{"formula": "Ca₂MnNiO₆", "sg": "P4/mmm", "xc": "GGA-PBEsol", "cell volume per atom [Å³/atom]": 10.2}
{"formula": "Ge₁₁Sn", "sg": "P3m1", "xc": "GGA-PBE", "cell volume per atom [Å³/atom]": 24.9}
{"formula": "HfNbN₂", "sg": "P6̄m2", "xc": "GGA-PBE", "cell volume per atom [Å³/atom]": 11.2}
{"formula": "CuAlS₂", "sg": "P6₃/mmc", "xc": "GGA-PBE", "cell volume per atom [Å³/atom]": 19.0, "measured": "CuAlS2 (I-42d): volume 18.38 Å³/atom (diffraction)"}
{"formula": "CSiO₄", "sg": "P3̄m1", "xc": "MACE-MPA-0 (machine-learned potential)", "cell volume per atom [Å³/atom]": 13.8}
{"formula": "Ca₃P₂", "sg": "P3̄m1", "case": "[112̄0] axis strained uniaxially by +1%", "xc": "GGA-PBEsol", "cell volume per atom [Å³/atom]": 25.1}
{"formula": "InAl", "sg": "Cmmm", "xc": "GGA-PBEsol", "cell volume per atom [Å³/atom]": 21.5}
{"formula": "Fe₇Pt₈Ni", "sg": "Cmmm", "case": "at a pressure of 16 GPa", "xc": "GGA-PBEsol", "cell volume per atom [Å³/atom]": 12.6}
{"formula": "InBAsP", "sg": "Pmn2₁", "case": "-1.6% biaxial strain parallel to (001)", "xc": "GGA-PBEsol", "cell volume per atom [Å³/atom]": 18.3}
{"formula": "CaTl2Si2", "sg": "P4mm", "case": "+1% biaxial strain in the (110) plane", "xc": "SevenNet-0 (machine-learned potential)", "cell volume per atom [Å³/atom]": 30.9}
{"formula": "CuPt-ordered Ga₂PAs", "xc": "GGA-PBEsol", "cell volume per atom [Å³/atom]": 21.8}
{"formula": "SiGe", "sg": "Pmma", "case": "-3% biaxial strain parallel to (010)", "xc": "GGA-PBEsol", "cell volume per atom [Å³/atom]": 20.6}
{"formula": "ZnPbSSe", "sg": "R3m", "xc": "GGA-PBEsol", "cell volume per atom [Å³/atom]": 21.9}
{"formula": "IrNiGe2", "sg": "Pmc21", "xc": "PET-OMat-S (machine-learned potential)", "cell volume per atom [Å³/atom]": 14.8}
{"formula": "TiCrSb", "sg": "P-62m", "xc": "PET-OMat-S (machine-learned potential)", "cell volume per atom [Å³/atom]": 17.6}
{"formula": "Ga3TeSe2", "sg": "Cm", "case": "-3.6% biaxial strain in the (001) plane", "xc": "MACE-MPA-0+D3(BJ) (machine-learned potential)", "cell volume per atom [Å³/atom]": 24.7}
{"formula": "In₂TeS", "sg": "Ima2", "xc": "optB88-vdW", "cell volume per atom [Å³/atom]": 30.3}
{"formula": "Fe₅Co₆Pt₂Ni", "sg": "P4mm", "case": "[110] axis strained uniaxially by -1.5%", "xc": "GGA-PBEsol", "cell volume per atom [Å³/atom]": 11.4}
{"formula": "orthorhombic Ca2Si", "sg": "Pnma", "xc": "PBE+D3(BJ)", "cell volume per atom [Å³/atom]": 27.0}
{"formula": "Li₂TaNbO₆", "sg": "R3", "case": "ordering with R3 symmetry, 70% of pairs unlike", "xc": "MACE-MPA-0 (machine-learned potential)", "cell volume per atom [Å³/atom]": 11.0}
{"formula": "AgFeMnO₄", "sg": "Pnma", "xc": "PBE+U", "cell volume per atom [Å³/atom]": 11.8}
{"formula": "Ni₇Ru", "sg": "Im3̄m", "xc": "GGA-PBEsol", "cell volume per atom [Å³/atom]": 11.0}
{"formula": "Ca2TiFeO6", "sg": "P4/mmm", "xc": "PET-OMat-S (machine-learned potential)", "cell volume per atom [Å³/atom]": 11.5}
{"formula": "Al2AsSb", "sg": "R3m", "case": "+0.8% biaxial strain in the (0001) plane", "xc": "PET-OMat-S+D3(BJ) (machine-learned potential)", "cell volume per atom [Å³/atom]": 26.2}
{"formula": "TaNbN2", "sg": "P3m1", "xc": "GGA-PBE", "cell volume per atom [Å³/atom]": 13.2}
{"formula": "InGaSe2", "sg": "P-6m2", "xc": "PBE+D3(BJ)", "cell volume per atom [Å³/atom]": 27.0}
{"formula": "wurtzite BeSe", "xc": "PET-OMat-S (machine-learned potential)", "cell volume per atom [Å³/atom]": 17.4}
{"formula": "GaB4P5", "sg": "Cm", "case": "+2.4% biaxial strain in the (001) plane", "xc": "GGA-PBEsol", "cell volume per atom [Å³/atom]": 13.5}
{"formula": "W₂MoSi₆", "sg": "C222", "case": "+0.8% biaxial strain parallel to (100)", "xc": "GGA-PBE", "cell volume per atom [Å³/atom]": 13.8}
{"formula": "In₃GaPAs₃", "sg": "R3m", "case": "[112̄0] axis strained uniaxially by +1.5%", "xc": "PET-OMAD-S+D3(BJ) (machine-learned potential)", "cell volume per atom [Å³/atom]": 25.5}
{"formula": "Cd₂SeTe", "sg": "R3m", "xc": "LDA", "cell volume per atom [Å³/atom]": 30.2}
{"formula": "MoPAs", "sg": "Cm", "case": "+1.6% uniaxial strain along [100]", "xc": "GGA-PBEsol", "cell volume per atom [Å³/atom]": 15.6}